Simulation summary

| formula | space group | system | theory | cell volume per atom [Å³ per atom] | expt. |
|---|---|---|---|---|---|
| Ba<sub>3</sub>Nb<sub>2</sub>ZrO<sub>9</sub> | #164 | - | DFT (PBEsol) | 13.9 | - |
| Sc<sub>2</sub>Rh<sub>4</sub>ZnAl | #123 | - | rev-vdW-DF2 | 14.9 | - |
| K<sub>2</sub>NaUCl<sub>6</sub> | #225 | - | SevenNet-0 (machine-learned potential) | 32.6 | - |
| MnFeCo<sub>4</sub>Ga<sub>2</sub> | #160 | +2.4% biaxial strain in the (11-20) plane | DFT (PBEsol) | 11.6 | - |
| InAlSbAs | P3m1 | - | r²SCAN0 | 28.3 | - |
| scheelite SrWO4 | I41/a | - | optB88-vdW | 14.9 | - |
| InGa2 | I4/mmm | - | DFT (PBEsol) | 20.3 | - |
| Rb<sub>2</sub>InBiBr<sub>6</sub> | #146 | - | SCAN | 39.6 | - |
| Li5PO5 | C2/m | - | MACE-MPA-0 (machine-learned potential) | 8.5 | - |
| Ni<sub>3</sub>AlZn<sub>2</sub>Ga | #12 | -0.8% biaxial strain in the (010) plane | DFT (PBEsol) | 12.8 | - |
| Zr<sub>3</sub>NbMg<sub>2</sub>C<sub>2</sub> | #156 | - | MACE-MPA-0 (machine-learned potential) | 18.2 | - |
| AuTaS<sub>3</sub> | #63 | - | SevenNet-l3i5 (machine-learned potential) | 19.3 | - |
| Na3Ga | P4/mmm | - | DFT (PBEsol) | 28.5 | - |
| AsOF | #62 | - | rev-vdW-DF2 | 14.5 | - |
| δ-tungsten mononitride | - | +4.5% uniaxial strain along [0001] | PET-OMAD-S (machine-learned potential) | 10.2 | unstrained WN (P-6m2): volume = 10.23 Å³/atom (diffraction) |
| Ag<sub>3</sub>GeTe<sub>4</sub> | #31 | - | DFT (PBEsol) | 29.9 | - |